Task: estimate the HSE06 result for Rb2TaNbO6 in Imm2, no. 44 (+3.38% shear, axes [010] and [100]).
Answer: mean distance to the nearest neighbour 2.076 Å, shortest distance from O to its first shell of neighbours 1.855 Å and longest distance from O to its first shell of neighbours 2.007 Å

Q: What does HSE06 give for Al7As4Sb3 in R3, no. 146 (ε_[0001] = +0.8%, uniaxial)?
A: The theoretical band gap is 1.85 eV.
In the lab, Al7As4Sb3 (alloy, F-43m) shows a band gap of 1.64 eV (film, photocurrent spectrum).